Computed values

We ran GGA-PBE on ordered LiTa₀.₅Nb₀.₅O₃ (R3) (+0.5% (11-20) biaxial strain) and found that its lattice parameter c is 14.03 Å, its theoretical density is 5.833 g/cm³, its nearest-neighbor distance averaged over all atoms is 1.939 Å, its smallest first-neighbour distance of tantalum is 1.908 Å, its distance from Ta to its farthest first-shell neighbor is 2.131 Å and its strain along the (11-20) plane normal is -0.305 %.
When YLiS₂O₈ (Amm2) (at a pressure of 5 GPa) is calculated with LDA, the distance from O to its farthest first-shell neighbor is 1.495 Å and the volume change is -5.180 %.
When Ba3Mn2Se8 (R-3m) is calculated with r²SCAN, the net magnetic moment μ is 0.31 μB per atom.
When 1T-SnSSe (+1.6% (0001) biaxial strain) is calculated with GW (G0W0 from PBE), the computed bandgap is 1.09 eV. Experimentally, SnSSe (alloy, P-3m1) has a band gap of 1.59 eV (nanostructure, diffuse reflectance).
We ran rigid-ion Morse (force field) on SnO2 (Pbca) and found that its polycrystalline shear modulus in the Voigt-Reuss-Hill approximation is 95.16 GPa, its VRH-averaged elastic modulus E is 244.5 GPa, its Hill-averaged Poisson ratio is 0.285, its polycrystalline P-wave velocity is 6.866 km s⁻¹, its S-wave velocity of the polycrystalline material is 3.766 km s⁻¹ and its elastic Debye temperature θD is 539.6 K. When SnO2 (P42/mnm) is measured, the Young's modulus is 236 GPa (298 K), the Poisson's ratio is 0.29 (single crystal, Voigt-Reuss-Hill average of ultrasonic elastic constants) and the longitudinal speed of sound is 7.046 km/s (single crystal, Voigt-Reuss-Hill average of ultrasonic elastic constants). When SnO2 (rutile, P42/mnm) is measured, the shear modulus is 101.8 GPa, the transverse speed of sound is 3.84 km/s and the Debye temperature is 554.8 K (298 K, from elastic constants, Hill average of measured single-crystal constants).
We ran GGA-PBE on TiRuPtSi₂ (titanium ruthenium platinum silicide) (I-4m2) and found that its ρ0λ along c is 9.130 10⁻¹⁶ Ω m².
We ran GGA-PBE on Mo4GaSe8 (F-43m) (+1.6% biaxial strain in the (001) plane, other dimensions held) (remark: doubtful: the smearing may have much effect on the result) and found that its net magnetic moment μ is 0.09 μB per atom.
When Sn4SSeTe2 (P2/m) is calculated with GGA-PBE, the ⟨dNN⟩ (Sn site, 6-fold coordination) is 3.089 Å.
We ran MEAM (force field) on intermetallic NiFe₂ (I4/mmm) and found that its lowest zone-center optical phonon frequency (negative if imaginary) is 166.8 cm^-1.
We ran GGA-PBEsol on Lu₃TaO₇ (lutetium tantalum oxide) (C222₁) and found that its theoretical density is 9.738 g/cm³, its nearest-neighbor distance averaged over all atoms is 2.074 Å, its cell parameter a is 7.419 Å, its lattice parameter b is 10.30 Å, its lattice parameter c is 7.296 Å and its average distance from the Lu site to its first coordination shell is 2.284 Å.
When intermetallic Al₂Mo (P-3m1) is calculated with GGA-PBE, the DOS within ~0.2 eV of EF is 0.564 states/eV per atom and the ⟨vF⟩ is 4.289 10⁵ m/s.
We ran MACE-MPA-0 (machine-learned potential) on CuPt-ordered InGaSb2 (R3m) and found that its volume per atom is 33.0 Å³ per atom.